First-principles data

According to PBE, AgPd(IO3)3 in P-1 (remark: it relaxed far from the starting structure) has an a-axis length of 7.481 Å, a b of 8.917 Å, a unit-cell edge length c of 8.182 Å, an interaxial angle alpha of 65.93 °, a β of 82.04 ° and a unit cell angle ∠(a, b) of 88.85 °. According to MS2, perovskite BaZrS3 in Pnma has an a-axis length of 7.132 Å, a b of 10.006 Å and a unit-cell edge length c of 7.009 Å. Measurements on BaZrS3 (Pnma) find a = 7.064, b = 9.984, c = 7.022 Å (powder X-ray diffraction, on the paper's own axes). At the vdW-DF3-opt2 level, vanadium aluminium carbide MAX phase in P6_3/mmc shows an a-axis length of 2.891 Å and a unit-cell edge length c of 13.058 Å. In experiments on it, a = 2.91, c = 13.1 Å (MAX phase, single crystal). According to OFR2, L12 LuPd3 has an a-axis length of 4.026 Å. Experimentally, it has a = 4.036 Å (diffraction). At the revPBE level, AuGa2 in Fm-3m shows an a-axis length of 6.260 Å. In the lab, it shows a = 6.07 Å (fluorite type (C1)). At the HSE06 level, antifluorite Rb2S in Fm-3m shows an a-axis length of 7.782 Å. When it is measured, a = 7.64 Å (CaF2 type (C1)). At the BEEF-vdW level, stannite copper cobalt tin sulphide shows an a-axis length of 5.456 Å and a unit-cell edge length c of 10.871 Å. Experimentally, it has a = 5.396, c = 10.789 Å (diffraction). According to r2SCANh, Rb4Ge(P2Se6)2 in Pca2_1 has an a-axis length of 14.494 Å, a b of 7.499 Å and a unit-cell edge length c of 24.570 Å. As measured, Rb4Ge(P2Se6)2 (Pca21) has a = 14.188, b = 7.357, c = 24.291 Å (293 K, diffraction, on the paper's own axes). At the PBE0 level, CsSCN (caesium thiocyanate) in Pnma shows an a-axis length of 8.197 Å, a b of 6.490 Å and a unit-cell edge length c of 8.420 Å. Experimentally, CsSCN (Pnma) has a = 7.978, b = 6.332, c = 8.332 Å (diffraction, on the paper's own axes). At the revPBE level, Ti4Ni2O in Fd-3m shows an a-axis length of 11.400 Å. Experimentally, it has a = 11.328 Å (X-ray and neutron powder diffraction). At the PBE+D3 level, BaTe4O9 in C2/c shows an a-axis length of 19.705 Å, a b of 4.474 Å, a unit-cell edge length c of 23.131 Å and a β of 111.95 °. At the PBE0 level, Th2S3 in Pnma shows an a-axis length of 10.807 Å, a b of 3.920 Å and a unit-cell edge length c of 10.963 Å. In the lab, it shows a = 10.99, b = 3.96, c = 10.85 Å (diffraction, on the paper's own axes). According to optB86b-vdW, rock-salt lithium hydride has an a-axis length of 4.012 Å. In experiments on it, a = 4.083 Å (fcc). At the LDA level, α-magnesium dihydride shows an a-axis length of 4.428 Å and a unit-cell edge length c of 2.973 Å. In experiments on it, a = 4.518, c = 3.023 Å (300 K, synchrotron powder XRD). At the SCAN level, epsilon-Cu3Sn in Cmcm shows an a-axis length of 5.496 Å, a b of 47.731 Å and a unit-cell edge length c of 4.236 Å. When it is measured, a = 5.521, b = 47.781, c = 4.334 Å (293 K, diffraction, on the paper's own axes). At the revTPSS level, cubic perovskite CsCaCl3 in Pm-3m shows an a-axis length of 5.434 Å. Experiment gives it a = 5.396 Å (perovskite).